DFT results

hexagonal W₃AlC₂ (space group #194), -2.4% [0001] uniaxial strain, lateral dimensions fixed by DFT-LDA → theoretical bandgap energy 0.0 eV
monoclinic B₃N₂P (space group #8) by GW (G₀W₀@PBE) → theoretical bandgap energy 1.7 eV
trigonal ordered In₀.₇₅Ga₀.₂₅N (space group #156) by HSE06 hybrid DFT → theoretical bandgap energy 0.9 eV
monoclinic WReS₃Se (space group #8) by r2SCAN+rVV10 → theoretical bandgap energy 0.0 eV
SiO2 (space group P6222), -2% biaxial strain in the (0001) plane by GLLB-SC → theoretical bandgap energy 9.6 eV [experimental value: unstrained SiO2 (amorphous, fused silica): band gap = 9.0 eV (298 K)]
Bi2S3, sheet, +2% biaxial strain in its plane by HSE06 hybrid DFT → theoretical bandgap energy 2.0 eV
FeCoNi2 (space group R3m) by GGA-PBEsol → theoretical bandgap energy 0.0 eV
famatinite Cu₃SbS₄ (space group #121), biaxial ε∥ = +1.5%, (100) plane by GGA-PBEsol → theoretical bandgap energy 0.0 eV [experimental value: unstrained Cu3SbS4 (famatinite, I-42m): band gap = 0.74 eV (298 K)]
monoclinic ordered GeS₀.₅Se₁.₅ (space group #5), +1.6% [001] uniaxial strain, lateral dimensions fixed by HSE06@PBE → theoretical bandgap energy 2.7 eV
SrPbHf2O6 (space group P4/mmm), on the lattice of SrPbTi2O6 by GGA-PBE → theoretical bandgap energy 3.6 eV
monoclinic TaNbO₅ (space group #6), uniaxial [001] strain of +2% by HSE06@PBE → theoretical bandgap energy 3.8 eV
tetragonal V₂O₂Se (space group #109), under 1.5 GPa pressure by GGA-PBEsol → theoretical bandgap energy 0.0 eV
orthorhombic Ta₂O₅ (space group #59), biaxial ε∥ = +1%, (001) plane by HSE06@PBE → theoretical bandgap energy 3.9 eV [experimental value: unstrained Ta2O5 (phase not stated): band gap = 4.2 eV (300 K)]
anatase HfO₂ (space group #141) by HSE06@PBE → theoretical bandgap energy 6.3 eV [experimental value: HfO2 (P21/c): band gap = 5.9 eV]
hexagonal ordered GaSe₀.₅S₀.₅ (space group #187), under 1 GPa pressure by HSEsol → theoretical bandgap energy 1.8 eV
rhombohedral KBe₂BO₃F₂ (space group #155) by HSE06@PBE → theoretical bandgap energy 8.0 eV [experimental value: optical gap = 8.43 eV (UV absorption edge)]
monoclinic LaAlO₃ (space group #12) by GGA-PBE → theoretical bandgap energy 2.4 eV [experimental value: LaAlO3 (R-3c): band gap = 5.6 eV (single crystal, optical measurement)]
orthorhombic BiPO₄ (space group #63) by HSE06@PBE → theoretical bandgap energy 5.2 eV [experimental value: BiPO4 (phase not stated): band gap = 3.85 eV]
cubic ZnIn₂S₄ (space group #227) by HSE06@PBE → theoretical bandgap energy 2.5 eV [experimental value: band gap = 2.4 eV (spinel, 80 K, photoluminescence and resonant Raman)]
rhombohedral Ga₅AlN₆ (space group #146), uniaxial [0001] strain of -0.8% by HSE06@PBE → theoretical bandgap energy 3.4 eV
CdZnSe2 (space group P-4m2), +2% biaxial strain in the (001) plane by r2SCAN meta-GGA → theoretical bandgap energy 1.3 eV [experimental value: unstrained CdZnSe2 (alloy, F-43m): band gap = 2.1 eV (experimental value quoted from Adachi's 2009 compilation)]
rhombohedral Ti₇NbC₄ (space group #160) by AM05 → theoretical bandgap energy 0.0 eV
cubic NaSb (space group #225) by HSEsol → theoretical bandgap energy 0.0 eV [experimental value: NaSb (monoclinic, P21/c): band gap = 0.8 eV (approximate)]
RuNbS4, sheet by GGA-PBE → theoretical bandgap energy 0.0 eV
Ta3Nb3C2B4 (space group P-3m1) by rev-vdW-DF2 → theoretical bandgap energy 0.0 eV
rhombohedral Mg₂GeZnO₄ (space group #160) by HSE06 hybrid DFT → theoretical bandgap energy 2.6 eV
trigonal YLuO₃ (space group #164) by optB88-vdW → theoretical bandgap energy 4.1 eV
hexagonal W₂MoReS₈ (space group #187), [11̄00]–[112̄0] shear strain: +4.5% by GFN1-xTB (tight binding) → theoretical bandgap energy 0.0 eV
trigonal ordered Mg₀.₅Zn₀.₅O (space group #156) by GW (G₀W₀@PBE) → theoretical bandgap energy 3.5 eV [experimental value: Mg0.5Zn0.5O (alloy, P63mc): band gap = 4.5 eV (film)]
monoclinic Fe₂BSb (space group #4), biaxial ε∥ = +0.75%, (001) plane by r2SCAN meta-GGA → theoretical bandgap energy 0.0 eV
CuAlCl4 (space group P-42c), -0.5% uniaxial strain along [001] by GGA-PBEsol → theoretical bandgap energy 2.6 eV [experimental value: unstrained CuAlCl4 (P-42c): optical gap = 4.3 eV (powder, diffuse reflectance edge)]
hexagonal Ti₃SeS₂ (space group #187), uniaxial [0001] strain of +1% by rSCAN → theoretical bandgap energy 0.0 eV